compound, symmetry, method, volume [Å³ per atom], measured
MnSr2Si2O7 melilite, -, r2SCAN+U+rVV10, 14, "volume = 14.21 Å³/atom (293 K, diffraction)"
Co2Tm3Si7, Cmmm, r²SCAN, 16, -
ZnCd11Mg4Te16, I-42m, HSEsol, 33, -
Zr2HfN4, Cmcm, r2SCANh, 12, -
chalcopyrite CdGeP2, I-42d, r²SCAN, 22, volume = 22.15 Å³/atom (diffraction)
Sc2Tc, I4/mmm, r²SCAN, 20, -
Ba7GaTa16O48, Cm, B3LYP, 16, -
MoTe7S16, R-3m, HSE06+D3, 23, -